Computed values

According to GGA-PBE, Ga2Al2As3Bi (space group Pm) (+1% uniaxial strain along [100]) has a cell volume per atom of 26 Å³ per atom.
According to PET-OMat-S (machine-learned potential), PtPdTi2Ge4 (space group Pm) (remark: without LO-TO splitting) has a highest optical phonon frequency at Γ of 273 1/cm.
According to rev-vdW-DF2, cupric chloride (CuCl2) (space group Pnnm) (-3% biaxial strain in the (010) plane) has a unit cell dimension a of 3.709 Å, a unit-cell parameter b of 11.11 Å, a unit-cell edge length c of 3.185 Å, a D_calc of 3.402 g/cm³, a mean nearest-neighbour distance of 2.253 Å and a minimum first-shell coordination distance d_min of Cu of 2.253 Å. In experiments on unstrained CuCl2 (monoclinic, C2/m), the density is 3.4 g/cm³ (298 K).
According to GGA-PBE, silver monoxide (AgO) (space group P42/mmc) has a cell volume per atom of 15 Å³ per atom. Experiment gives AgO (C2/c) a volume of 13.31 Å³/atom (diffraction).